DFT results

wolframite InTaO4 [P2/c], +2.25% shear strain between [100] and [010]
functional: mBJ
calculated direct gap E_g,dir: 5.420 eV

GaB3N2P2 [#44]
functional: GFN1-xTB (tight binding)
remark: without LO-TO splitting
highest-frequency Γ mode without LO–TO splitting: 1209 cm⁻¹

SrWF6 (strontium tungsten fluoride) [#149]
functional: RPA@r²SCAN
heat of formation: -3.04 eV/atom

KTaO2 (potassium tantalum oxide) [#194]
functional: r2SCAN
remark: without LO-TO splitting
highest-frequency Γ mode without LO–TO splitting: 653 cm⁻¹

Mo [Im-3m]
functional: PET-OMAD-S (machine-learned potential)
atomic volume: 15.3 Å3/atom
measured: volume = 15.58 Å³/atom (diffraction)

HfZnGa2 [P4/mmm]
functional: MS2
atomic volume: 15.9 Å3/atom

NaCdIrH6 [F-43m]
functional: r2SCAN
calculated direct gap E_g,dir: 4.203 eV

MnRu2Sn [R-3m], on the lattice of MnRu2Ga
functional: r2SCAN
net magnetic moment μ: 0.00 Bohr magnetons per atom

BeHg3Te4 (beryllium mercury telluride) [#121]
functional: r2SCAN
lowest zone-center optical phonon frequency (negative if imaginary): 21.59 cm⁻¹

VH4O2BrCl [#8]
functional: PBEsol
remark: not the ground state
mass per unit volume: 2.841 g/cm^3
average distance from each atom to its closest neighbor: 1.389 Å
a: 7.441 Å
b-axis length: 8.787 Å
lattice parameter c: 3.689 Å
β angle of the conventional unit cell: 101.3 deg

Ga3AlAs2Bi2 [#156]
functional: PBEsol
Voigt–Reuss–Hill shear modulus: 25.20 GPa
VRH-averaged elastic modulus E: 65.12 GPa
c11: 86.15 GPa
c12: 37.89 GPa
c13: 29.15 GPa
c33: 105.7 GPa

In8PAs3Sb4 [#160]
functional: PBEsol
Voigt–Reuss–Hill shear modulus: 23.39 GPa
VRH-averaged elastic modulus E: 60.51 GPa
c11: 84.46 GPa
c12: 32.40 GPa
c13: 28.43 GPa
c33: 92.05 GPa

Ca3SbCl3 [#221]
functional: MACE-MPA-0 (machine-learned potential)
atomic volume: 30.9 Å3/atom

Ca4Sn2TeSe5 [#12]
functional: MACE-MPA-0 (machine-learned potential)
remark: without LO-TO splitting
highest-frequency Γ mode without LO–TO splitting: 238 cm⁻¹

YOH [#166]
functional: r2SCAN
mass per unit volume: 4.641 g/cm^3
average distance from each atom to its closest neighbor: 2.262 Å
a: 3.762 Å
lattice parameter c: 18.55 Å
mean Y-site bond distance (CN = 8): 2.317 Å

Na4ZnAs2 (sodium zinc arsenide) [#166]
functional: PBEsol
bulk modulus B_0: 23 GPa